Simulation summary

When MnP-type PtSi (crystal structure from r2SCAN, cell edges b, a, c in order of increasing length) is calculated with GGA-PBEsol (remark: the lattice has imaginary phonons at 295 K in one or more functionals), the Fermi velocity averaged over the Fermi surface is 7.62 ×10⁵ m/s.
When the gas-phase dissociative ionization e⁻ + Ir(MeCp)(chd) → Ir(chd)⁺ + MeCp + 2 e⁻ (chd: 1,3-cyclohexadiene) is calculated with ωB97M-V//ωB97X-D3(BJ) (remark: not checked against measurements), the thermochemical threshold at 0 K is 11.54 eV.
We ran LAK on r²SCAN geometries on an O atom (bonded to 1 In, 1 Ga and 2 Zn at 1.85 to 2.24 Å) in glassy InGaZnO4 (defect-free, melt-quenched sample 2) (remark: such values missed their lab check; a learned potential made the glass; the sign means little, as η is near 1) and found that its C_Q (e²qQ/h) of ¹⁷O is -2.57 MHz.
When a substrate-free ZrO2 film 8 cation layers thick, cut parallel to the (100) plane of the tetragonal P42/nmc crystal (Miller indices referred to a 3.6 × 3.6 × 5.2 Å cell, under +1.5% biaxial strain, clean surfaces) is calculated with HSE06 on r²SCAN+rVV10 geometries (remark: this method missed its lab check; it may have no barrier to the lower form; only metastable; the k-mesh can miss a band edge), the ionisation energy I from bulk Ev (mean of top and bottom faces) is 7.66 eV.
We ran r²SCAN+rVV10 on the reaction Si-CH3 + CH3OH → Si-OCH3 + CH4 of one molecule with one Si-CH3 bond in hydrogenated amorphous silicon carbonitride (SiCN:H) with 39% H (modelled as Si36N22C28H54) (at one 1.87 Å bond picked as typical, with the attacked Si bonded to 1 H and 3 C, and the leaving C to 3 H and 1 Si at angles of 105°, 113° and 114° to the bond, at the transition state) (remark: the glass is a bond-switching model) and found that its atoms-in-molecules (AIM) charge on the Si undergoing attack is 2.73 e, its Bader charge of the leaving carbon is -0.54 e, its Bader charge of the oxygen from the molecule is -1.25 e and its partial charge (Bader) on the transferred H is 0.44 e.
We ran r²SCAN+rVV10 on polar orthorhombic (Pca21) ZrO2 with Ga on 12.5% of the cation sites and F on 6.25% of the anion sites (stress-free, one quasi-random Zr28Ga4O60F4 cell, uniform polarization reversal through the tetragonal structure) and found that its V‡ per cation site is 33.96 Å^3 and its calculated electronic band gap (at the transition state) is 4.46 eV.
We ran r²SCAN+rVV10//rev-vdW-DF2 on SiHCl3 on Ru(0001) (remark: the same calculation in rev-vdW-DF2 missed its lab check on binding energies; some starts fell apart, so it may be short-lived) and found that its harmonic ΔG_ads at 200 °C, 10 Pa is 0.39 eV, its harmonic ΔG_ads at 300 °C, 10 Pa is 0.63 eV and its harmonic ΔG_ads at 400 °C, 10 Pa is 0.87 eV.
When SiMe3(NEt2) adsorbed on hydroxylated α-Al2O3(0001), with 15.3 bridging OH per nm² (coverage 0.73 per nm², intact) is calculated with r²SCAN+rVV10 (remark: not checked against measurements), the energy of adsorption, negative when adsorption is favorable is -0.81 eV.
We ran harmonic transition-state theory on RPBE//rev-vdW-DF2 on CH* + O* → OH* + C* on the Cu(111) surface and found that its log10(kf/s⁻¹) at 200 °C, per site at unit coverages is -3.9, its log10(kf/s⁻¹) at 300 °C, per site at unit coverages is -0.9, its log10(kf/s⁻¹) at 400 °C, per site at unit coverages is 1.2 and its log10 of the reverse rate coefficient in s⁻¹ per surface site at 300 °C, for unit coverages of the reacting species is 5.6.
When the F–vacancy complex in cubic Al [Fm-3m, #225] (vacancies in thermal equilibrium, F2 partial pressure of 1 bar, neglecting compound formation) is calculated with r²SCAN+rVV10 on rescaled r²SCAN geometries (remark: not checked against measurements; beyond the dilute limit, so only a formal value), the log₁₀ solubility of F (F/host atomic ratio) at 100 °C is 30.1, the log₁₀ solubility of F (F/host atomic ratio) at 400 °C is 15.3 and the log₁₀ solubility of F (F/host atomic ratio) at 800 °C is 8.5.
When a surface Mo atom (bonded to 10 Mo, and to 2 C and N of the adsorbate; level with the adsorbate-free surface's top heavy atom) beside the adsorbed product of the step aniline → NHPh* + H* (aniline dissociates at a bond to H) on pristine Mo(110) (coverage = 0.89/nm2) is calculated with PBEsol ΔSCF on r²SCAN+rVV10 geometries (remark: its lab check passed, but had no case like this; the product may have lower forms), the Mo 3d5/2 binding energy (referenced to the Fermi level, calibrated to one measured line) is 227.78 eV and the XPS chemical shift of Mo 3d5/2 from the substrate component is -0.12 eV.
When gaseous CFBrI2 (name: bromofluorodiiodomethane) is calculated with binary-encounter-Bethe (BEB) theory on Hartree-Fock orbitals with an ωB97M-V threshold (remark: not checked against measurements), the maximum total EI cross section is 15.8 Å² and the electron ionization (EI) cross-section peak energy is 64 eV.
When the etch step (*O)SiF3 + HCl(g) + H2O(g) → *OH + H2O(g) + SiClF3(g) (HCl breaking the last Si-O back bond, with H2O as the proton's relay; once the site has reacted with 1 HF) on α-quartz SiO2(0001) with 9.7 geminal silanols per nm² (1.44 nm² cell) is calculated with r²SCAN+rVV10, the d(O–H) of the new bond in the product is 0.97 Å.
When a 5-layer stack of InSe in AbbA BccB AbbA BccB AbbA stacking (site letters run upward through the stack, cations lowercase and anions uppercase) is calculated with DFT-LDA (remark: not checked against measurements), the valence-band maximum (VBM) vs. vacuum above the slab is -5.487 eV and the conduction band minimum relative to the top vacuum level is -4.901 eV.
When gaseous GaC2H8N in the saturated vapor over solid Ga3(NMe2)3H6 (crystalline molecular solid, P21/c symmetry, primitive-cell Z = 4) is calculated with PBE0-D4//rev-vdW-DF2 (remark: the same calculation in rev-vdW-DF2 missed its lab check on differences between like compounds; melting and decomposition are ignored; this method overstates metal-organics' vapor pressures, on average over tenfold), the mole fraction at the temperature giving a vapor pressure of 1 Torr is 2.3e-05.
We ran rev-vdW-DF2 on the CHCHCCCH adsorbate on the Co/Si-terminated CoSi(100) facet (remark: this method missed its lab check) and found that its formation energy relative to CH4(g) and H2(g) is 6.21 eV.
We ran r²SCAN-D4/SMD//B3LYP-D4 with no outer waters and a literature proton hydration energy on the aqueous equilibrium [Fe(OH)(H2O)5]⁺ ⇌ [Fe(OH)2(H2O)3] + H2O + H⁺ (remark: the same calculation in ωB97M-V/SMD missed its lab check; the method's mean absolute error on like measurements is 4.0 log units) and found that its dissociation constant (pKa, 25 °C) is 10.2.
When the gas-phase protolysis NiCp2 + CH3OH → Ni(CH3O)Cp + CpH is calculated with ωB97X-D3(BJ), the Ni–O internuclear separation for the new bond in the first-listed product is 1.74 Å, the Ni–O Mayer bond order in the first product (new bond) is 0.97, the Hirshfeld partial charge on the Ni atom of the first product is 0.31 e, the r_H–C (new bond in product 2) is 1.11 Å and the Mayer bond order between the newly bonded H and C atoms in the second product is 0.92.
We ran r²SCAN on substitutional N on the Si site (N_Si) in zinc-blende SiGe (an ordered alloy, charge +1, Td symmetry, atom: the defect's N, with 4 Ge as neighbours) and found that its Einstein frequency along the stiffest axis (all other atoms fixed) is 397 cm-1, its Einstein wavenumber along the intermediate principal axis (all other atoms fixed) is 396 cm-1 and its ν̃_E (softest axis, all other atoms fixed) is 396 cm-1.
When a surface Ti atom (bonded to 8 Si, and to Cl of the adsorbate; 0.1 Å above the adsorbate-free surface's top heavy atom) beside reacted SiMe3Cl (split into C3H9Si (on Si and Ti) and Cl (on Ti)) on bare C54-TiSi2(001) (coverage 0.64 per nm²) is calculated with r²SCAN ΔSCF on r²SCAN+rVV10 geometries (remark: its lab check passed, but had no case like this; the thin slab distorts; the surface is metastable, as it has a lower form; other products may be lower), the XPS chemical shift of Ti 2p3/2 from the substrate component is 0.94 eV, the initial-state contribution to the Ti 2p3/2 core-level shift relative to the substrate peak is 1.26 eV and the core-hole screening contribution to the Ti 2p3/2 BE shift relative to the substrate signal is -0.32 eV.
When single W atom on Se-deficient freestanding monolayer 1H-WSe2, one Se atom removed from the top surface is calculated with r²SCAN+rVV10 (remark: not checked against measurements; from below, a trap on the path costs more to leave; assumes that the spin changes freely), the ΔE‡ for downward passage through the sheet, relative to the landing site on the upper face is 3.88 eV and the through-layer migration barrier for an atom landing on the lower face, relative to its landing site is 0.44 eV.
When the removal of one surface atom as AuBr(g) on Au(100) slab, initially bare, with Br surface coverage of 11.9 atoms per square nanometre (periodic surface cell, 1.34 nm² in area) is calculated with rev-vdW-DF2//r²SCAN+rVV10 (remark: not checked against measurements; a rebuilt layer, which a real surface needn't reach; an upper bound), the lowest-energy removal cost among the sites examined, any ligands taken off the surface is 2.13 eV.
When cubic Pt3O4 [Pm-3n, #223] is calculated with r²SCAN, the unit-cell edge length a is 5.594 Å. Measurements on it find a = 5.585 Å.
We ran a collision-limit estimate on ωB97M-V//PBE0-D3(BJ) on the gas-phase reaction GaCp → Ga + Cp (remark: not checked against measurements) and found that its common logarithm of an upper bound on the high-pressure-limit rate constant in s⁻¹ at 200 °C is -21.0, its common logarithm of an upper bound on the high-pressure-limit rate constant in s⁻¹ at 300 °C is -14.3 and its common logarithm of an upper bound on the high-pressure-limit rate constant in s⁻¹ at 400 °C is -9.5.
When the gas-phase dissociative electron attachment e⁻ + SH(OiPr) → SH⁻ + OiPr is calculated with CCSD(T)//ωB97X-D3(BJ) (remark: not checked against measurements), the thermochemical threshold at 0 K is 0.37 eV.
We ran one-shot HSE06 on r²SCAN+rVV10 orbitals and geometries on a free-standing brookite TiO2(100) slab with 6 cation layers (indices for (a, b, c) = (9.2, 5.4, 5.1) Å, 4 H2O(ads) per 28 Å² on each side) (remark: not checked against measurements; some molecules are loosely bound and turn easily; sensitive to the arrangement of H) and found that its ΔIP vs. bare film (bulk VBM reference, mean of both surfaces) is -1.39 eV.
We ran ωB97M-V//ωB97X-D3(BJ) on the gas-phase dissociation GaMe2Ph⁺ → GaMe2 + Ph⁺ (remark: not checked against measurements) and found that its dissociation energy (T = 0 K) is 3.32 eV.
When an O-site vacancy defect within a 180° ferroelectric domain wall lying in the (100) plane of tetragonal PbTiO3 (a and b fixed to the SrTiO3 lattice, q = +2, defect site (0.5, 0, 0.5) in the paraelectric reference cell, 65 Å² of wall per defect, wall kept planar as it moves) is calculated with HSE06 on r²SCAN+rVV10 geometries (remark: not checked against measurements; may not be converged with the cell's length), the energy barrier for moving the defect-free domain wall over the same wall area is 0.402 eV.
When a free-standing (10-10) film of 6 cation layers cut from wurtzite (P63mc) GaN (in-plane lattice relaxed, with areas as cut, bare) is calculated with r²SCAN+rVV10 (remark: not checked against measurements), the E_surf (mean of both faces) is 2.09 J/m2, the ΔE vs. bulk WZ (P63mc) is 359.4 meV per cation and the magnitude of the vacuum-level step across the film is 0.00 eV.
We ran r²SCAN-D4//PBE0-D3(BJ) on the gas-phase reaction AlMe2(NMe2) → AlMe2 + NMe2 (remark: not checked against measurements) and found that its BDE_298 is 369.1 kJ/mol.
We ran HSE on interstitial Li in CaF2 [Fm-3m] (remark: the guest may have taken a host atom's site; this charge state isn't settled) and found that its shortest Li–F separation, defect charge -1 is 1.69 Å.
We ran r²SCAN + Boltzmann transport with a constant mean free path on Lu5Ir2 [C2/c] (r2SCAN structure, axes b < c < a) (remark: not checked against measurements) and found that its three-axis average of the transverse orbital MR at a field-mean free path product of 100 T nm is 4.0 %, its three-axis average of the transverse orbital MR at a field-mean free path product of 1000 T nm is 79 %, its orbital LMR at B × MFP = 100 T nm (mean of three axes) is 2.1 % and its orbital LMR at B × MFP = 1000 T nm (mean of three axes) is 38 %.